Simulation summary

Within MACE-MPA-0 (machine-learned potential), LuO6STi [P312] is found to have a formation energy of -2.36 eV per atom.
When unstrained CrNbO4 (alloy, P42/mnm) is measured, the band gap is 2.39 eV (UV-vis diffuse reflectance). Within revPBE, chromium niobate [Cmmm] (+0.75% uniaxial strain parallel to [010]) is found to have a computed band gap of 0.00 eV.
Within PBE, Ba2ZrTiO6 [Pmm2] (-1.5% biaxial strain in the (001) plane) is found to have a longest distance from O to its first shell of neighbours of 2.212 Å and a strain normal to the (001) plane of 1.508 %.
Within r²SCAN+D3(BJ), ordered In0.5Ga0.5Se [P-6m2] is found to have a hole mass (harmonic mean over directions) of 0.248 m_e.
AsI4Li [C2/m] was studied in PET-OMAD-S+D3(BJ) (machine-learned potential), where its bulk modulus equals 23 GPa.
Within GFN1-xTB (tight binding), Al6PAs5 [Pm] is found to have a bulk modulus of 68 GPa.
Within PET-MAD-S 1.6 (machine-learned potential), ordered Cd0.5Zn0.5Te [P3m1] (-0.75% uniaxial strain parallel to [11-20]) is found to have a lowest optical phonon at the zone centre (negative if imaginary) of 33.46 cm⁻¹.
Within GFN1-xTB (tight binding), PbSi9 [R3m] is found to have a volume of 23.7 Å³ per atom.